{"compound": "YSc2InN4", "space_group": "P4/mmm", "method": "PBEsol", "C33 [GPa]": 348.2, "C44 [GPa]": 134.6}
{"compound": "ordered KBr0.5I0.5", "space_group": "P4/mmm", "method": "PBE", "C33 [GPa]": 34.40, "C44 [GPa]": 1.59}
{"compound": "NaInRe2O8", "space_group": "I-4", "method": "PBEsol", "C33 [GPa]": 35.30, "C44 [GPa]": 2.29, "Voigt-Reuss-Hill Poisson ratio ν_VRH": 0.387, "mh* (harmonic average over directions) [m_0]": 1.728}
{"compound": "In3P2As", "space_group": "P3m1", "method": "PBEsol", "C33 [GPa]": 116.1, "C44 [GPa]": 26.12, "Voigt-Reuss-Hill Poisson ratio ν_VRH": 0.293, "estimated Vickers hardness (empirical correlation) [GPa]": 4.517, "speed of sound (longitudinal, polycrystalline) [km/s]": 4.533, "vt (polycrystal) [km/s]": 2.452}
{"compound": "InGaO3", "space_group": "R3c", "method": "PBEsol", "C33 [GPa]": 236.8, "C44 [GPa]": 66.11}
{"compound": "Pb2CdTe3", "space_group": "P-3m1", "method": "RPBE", "C33 [GPa]": 54.72, "C44 [GPa]": 24.60, "Voigt-Reuss-Hill Poisson ratio ν_VRH": 0.291, "speed of sound (longitudinal, polycrystalline) [km/s]": 2.931, "vt (polycrystal) [km/s]": 1.591, "Debye characteristic temperature from elastic data [K]": 162.1}
{"compound": "CsKMgSe2", "space_group": "P-4m2", "method": "PBEsol", "C33 [GPa]": 45.35, "C44 [GPa]": 6.98, "Voigt-Reuss-Hill Poisson ratio ν_VRH": 0.345, "speed of sound (longitudinal, polycrystalline) [km/s]": 3.246, "vt (polycrystal) [km/s]": 1.579, "Debye characteristic temperature from elastic data [K]": 163.8}
{"compound": "ZrSSe", "space_group": "P3m1", "system": "fixed SnSSe cell", "method": "PBE+D3(BJ)", "C33 [GPa]": 35.76, "C44 [GPa]": 11.35}
{"compound": "wurtzite AlN", "method": "PBE", "C33 [GPa]": 355.3, "C44 [GPa]": 112.2, "Voigt-Reuss-Hill Poisson ratio ν_VRH": 0.241, "estimated Vickers hardness (empirical correlation) [GPa]": 18.34, "speed of sound (longitudinal, polycrystalline) [km/s]": 10.55, "vt (polycrystal) [km/s]": 6.159, "observed": "C33 = 388.5 GPa (single crystal, 300 K), C44 = 120 GPa (wurtzite, 300 K), Poisson's ratio = 0.25 (hexagonal, ceramic), Knoop hardness = 1200 kgf/mm² (wurtzite, 300 K), longitudinal speed of sound = 11350 m/s, transverse speed of sound = 6.4 km/s (from the single-crystal elastic constants)"}
{"compound": "InGaNAs", "space_group": "P3m1", "method": "LDA", "C33 [GPa]": 190.8, "C44 [GPa]": 30.54, "Voigt-Reuss-Hill Poisson ratio ν_VRH": 0.315, "estimated Vickers hardness (empirical correlation) [GPa]": 6.109, "speed of sound (longitudinal, polycrystalline) [km/s]": 4.949, "vt (polycrystal) [km/s]": 2.572}
{"compound": "ordered Ga0.5Al0.5N", "space_group": "P4/mmm", "system": "fixed ScAlN2 cell", "method": "PBEsol", "C33 [GPa]": 199.3, "C44 [GPa]": 216.8}
{"compound": "quartz (SiO2)", "space_group": "P3_121", "method": "rev-vdW-DF2", "C33 [GPa]": 120.2, "C44 [GPa]": 58.01, "Voigt-Reuss-Hill Poisson ratio ν_VRH": 0.150, "speed of sound (longitudinal, polycrystalline) [km/s]": 6.107, "vt (polycrystal) [km/s]": 3.920, "Debye characteristic temperature from elastic data [K]": 556.6, "observed": "C33 = 105.7 GPa (quartz, single crystal), C44 = 57.9 GPa (α-quartz, 298 K, constant electric field), Poisson's ratio = 0.078 (α-quartz, 298 K, isotropic aggregate average from single-crystal elastic constants), longitudinal speed of sound = 6.04 km/s (quartz, isotropic polycrystalline average), transverse speed of sound = 4.09 km/s (295 K, Voigt-Reuss-Hill average of measured elastic constants), Debye temperature = 560 K (quartz, single crystal, low-temperature limit)"}